DFT-HSE06 predicts that NaMoO3F (Pnma) has an electronic permittivity of 2.95, a lowest optical vibration at Γ of 27 cm⁻¹ and a highest vibration at Γ, with the longitudinal shift of 1060 cm⁻¹. r²SCAN+rVV10 gives KTa3Te3 (No. 11) a density of 8.24 g/cm³, an energy above competing phases of 8 meV/atom, a cohesive energy of 5.31 eV/atom and a states at Fermi level of 0.51 per eV per atom. a learned potential, on a structure that the potential relaxed and DFT didn't predicts that NaZr3AsS4 (P3m1) has a volume by a learned potential, on a structure that it relaxed and DFT didn't of 20.55 Å³ per atom, a formation energy by a learned potential, on a structure that it relaxed and DFT didn't of -1.615 eV per atom and an energy above rivals by a learned potential, on a structure that it relaxed and DFT didn't of 53 meV per atom. DFT-r2SCAN predicts that La2SiH2 (No. 164) has a formation energy of -0.63 eV/atom. DFT-r2SCAN predicts that EuPt3B (No. 99) has a density of 15.30 g/cm³, an energy above competing phases of -3 meV/atom, a cohesive energy of 5.91 eV/atom and a states at Fermi level of 0.81 per eV per atom. r²SCAN+rVV10 predicts that K2PbH2S3 (P1) has a formation energy of -0.82 eV/atom. HSE06 with spin-orbit coupling predicts that GaOI (No. 29) has a calculated band gap of 1.54 eV. rev-vdW-DF2 predicts that K2MgH4 (I4/mmm) has a net magnetic moment of 0.00 μB/atom. DFT-r2SCAN gives KIO3 (potassium iodate) (No. 1) a calculated least direct gap of 3.46 eV. DFT-r2SCAN predicts that Sm2InGe2 (No. 127) (remark: 4f moments left out) has a net magnetic moment of 0.00 μB/atom. DD-r²SCANH with spin-orbit coupling predicts that LiAgHgI4 (No. 82) has a calculated band gap of 3.02 eV. DFT-PBEsol predicts that WNiP2 (No. 194) has a phonon-limited resistivity at 300 K along the best direction of 20.06 μΩ cm, a ratio of the highest to the lowest resistivity by direction of 1.09, a phonon-limited resistivity at 77 K by Ziman's formula of 3.16 μΩ cm, a rise of the phonon-limited resistivity with temperature at 300 K of 0.38 % per K, a Drude lifetime of the electrons at 300 K of 17.0 fs and a plasma energy in PBEsol of 3.67 eV. r²SCAN with independent particles and optB86b-vdW's gap, where absorption reaches 1 per μm predicts that SnPH2I (No. 71) (remark: by direct transitions alone, 0.61 eV above the indirect gap) has a photon energy at which absorption reaches 1 per μm of 1.33 eV. optB86b-vdW gives Tl2Sn2Te3 (No. 166) a formation energy of -0.27 eV/atom. r²SCAN+rVV10, for the best-conducting or the mean polarisation gives In4Sn (No. 166) an energy of the lowest plasmon for the best-conducting or the mean polarisation of 11.57 eV. BEEF-vdW predicts that CaAuZn (No. 62) has a net magnetic moment of 0.00 μB/atom. Experimentally, NbPt3 (P21/m) has a volume of 15.35 Å³/atom (diffraction). DFT-PBE predicts that D0a NbPt3 has a volume of 15.9 Å³/atom. DFT-r2SCAN gives LaCo6Ni6B6 (No. 166) a largest atomic moment of 0.49 μB, a magnetisation of 0.20 T, a size of the spin polarisation at Fermi level of 30 % and a lead of parallel spins over the best other order of 5 meV per magnetic atom. DFT-r2SCAN gives Ra2LaTaO6 (R-3m) a density of 7.95 g/cm³, an energy above competing phases of 134 meV/atom and a cohesive energy of 6.37 eV/atom. DFT-HSE06 gives SbCl5 (antimony pentachloride) (No. 194) a calculated least direct gap of 2.91 eV. rev-vdW-DF2 gives Bi2InPSe3 (No. 156) a volume of 28.3 Å³/atom. DFT-r2SCAN gives Sb5Te4 (No. 12) a mean ε2 of the transitions between bands from 800 to 2500 nm of 27.6, a mean absorption of a small sphere in water from 700 to 1350 nm of 3.9 μm² per μm³ and a mean absorption of a small sphere in water from 400 to 700 nm of 9.5 μm² per μm³. DFT-r2SCAN gives ScBe12 (No. 139) a spin polarisation of the current, negative for the minority spin of 0.0 %, a lowest plasma frequency of any direction of 4.54 eV, a highest plasma frequency of any direction of 6.08 eV, a resistivity times mean free path of 13.8 10⁻¹⁶ Ω m², a product of resistivity and mean free path along the best axis of 9.8 10⁻¹⁶ Ω m² and a resistivity times mean free path, along the worst axis of 17.4 10⁻¹⁶ Ω m². crystal optics for second-harmonic generation (r²SCAN+rVV10's bands, shifted to HSE06's gap) predicts that SrGaCl3 (No. 161) (wavelength: 1550) has a walk-off of the best phase-matched direction at 1550 nm of 0.5 degrees, a birefringence at 1550 nm of 0.022 and a shortest phase-matched harmonic of 722 nm. r²SCAN+rVV10 gives MgSb2Se4 (Fd-3m) a volume of 28.0 Å³/atom. DFT-r2SCAN predicts that LuIrP (No. 62) has a density of 13.63 g/cm³, an energy above competing phases of 72 meV/atom, a cohesive energy of 6.18 eV/atom and a states at Fermi level of 0.44 per eV per atom. DFT-r2SCAN gives Li5OBr3 (P4/mmm) a density of 3.30 g/cm³, an energy above competing phases of 13 meV/atom and a cohesive energy of 3.45 eV/atom. r²SCAN+rVV10 gives NbSbO4Cl2 (Pm) an electron mass in the lightest direction of 0.48 mₑ, an electron mass in the heaviest direction of 3.81 mₑ, a density-of-states mass of the electrons of 0.93 mₑ, an electrons' distance to the next band at their edge of 0.21 eV, an electrons' least distance to the next band, among the states near their edge of 0.13 eV and a hole mass in the lightest direction of 0.93 mₑ. PBEsol, quasi-harmonic to first order predicts that PmRu2P2 (I4/mmm) has a mean linear thermal expansion at 300 K by PBEsol of 9.3 10⁻⁶/K, a mean linear thermal expansion from 300 to 1000 K by PBEsol of 10.0 10⁻⁶/K and a mean Grüneisen parameter at 300 K by PBEsol of 1.78. DFT-r2SCAN predicts that cubic caesium tantalate has a formation energy of -2.62 eV/atom. DFT-HSE06 predicts that Rb2LiAlF6 (No. 123) has a calculated band gap of 9.32 eV. DFT (LDA) predicts that K2CaRhSi (No. 129) (compare: mixture) has a volume in LDA of 35.02 Å³ per atom and a formation energy in LDA of -0.492 eV per atom.